LaAgO2 [R-3m] was studied in an optimally tuned hybrid with spin-orbit coupling, where its theoretical band gap equals 4.69 eV.
In1 S1 Te1 [P21/c] was studied in HSEsol, where its theoretical band gap equals 0.53 eV.
O6 Sc1 Sr2 Ta1 [P21/c] was studied in DD-RSH-CAM with spin-orbit coupling, where its theoretical band gap equals 6.38 eV.
alpha-PbO2-type MgH2 was studied in HSE06, where its theoretical band gap equals 4.73 eV.
Al1 O6 Ta2 [P42/mnm] was studied in r2SCANh, where its theoretical band gap equals 1.43 eV.
chalcopyrite InGaP2 [I-42d] was studied in HSE06, where its theoretical band gap equals 1.96 eV. Measurements on Ga0.5In0.5P (alloy, F-43m) find a band gap of 1.85 eV (direct).
Within r2SCAN, Si1 Tc2 [Pnma] is found to have a theoretical band gap of 0.00 eV.
Within DD-r2SCANH with spin-orbit coupling, Ba1 Cl2 F2 Pb1 [P4/nmm] is found to have a theoretical band gap of 6.14 eV.
Within HSE06, wolframite InTaO4 [P2/c] is found to have a theoretical band gap of 5.34 eV.
Re4As6Se3 [R3m] was studied in HSE06, where its theoretical band gap equals 0.00 eV.
Within an optimally tuned hybrid, S2 Se1 Tb2 [Immm] (remark: 4f levels left out) is found to have a theoretical band gap of 3.30 eV.
Within DD-r2SCANH with spin-orbit coupling, smirnite (Bi2O2(TeO3)) is found to have a theoretical band gap of 3.71 eV. As measured, Bi2O2(TeO3) (Aem2) has a band gap of 3.21 eV.
Ge1 Pd4 [P-421c] was studied in r2SCAN, where its theoretical band gap equals 0.00 eV.
O6 Sr1 Te1 Ti1 [P312] was studied in DD-RSH-CAM with spin-orbit coupling, where its theoretical band gap equals 6.14 eV.
K2 Sn1 Te2 [Cmc21] was studied in G0W0 with spin-orbit coupling, where its theoretical band gap equals 2.07 eV.
Within r2SCAN, V6Mo [R-3] is found to have a theoretical band gap of 0.00 eV.
Ag2 Ca3 P4 Zn2 [P-3m1] was studied in HSE06, where its theoretical band gap equals 0.11 eV.
Within r2SCAN, Th5Cu6 [Cmmm] is found to have a theoretical band gap of 0.00 eV.
Within r2SCAN, alpha-K2CO3 is found to have a theoretical band gap of 4.07 eV.
Bi24 O41 Ta2 [P222] was studied in HSE06, where its theoretical band gap equals 2.68 eV.
Within HSE06, Mg2 Sb2 Sr1 [P-3m1] is found to have a theoretical band gap of 1.51 eV.
zinc-blende MgS was studied in HSEsol, where its theoretical band gap equals 4.45 eV.
Within an optimally tuned hybrid with spin-orbit coupling, BaMg2F6 [P4/mmm] is found to have a theoretical band gap of 13.21 eV.
rhombohedral Al4C3 was studied in PBE0, where its theoretical band gap equals 2.85 eV. In the lab, it shows a band gap of 2.3 eV (single crystal, optical absorption).